Computed values

V9S8 (P1, No. 1) was studied in r2SCAN, where its atomic volume equals 16.5 Å^3/atom.

TaSiAs (P4/nmm, No. 129) was studied in r2SCAN, where its atomic volume equals 16.1 Å^3/atom. In the lab, it shows a volume of 16.03 Å³/atom (diffraction).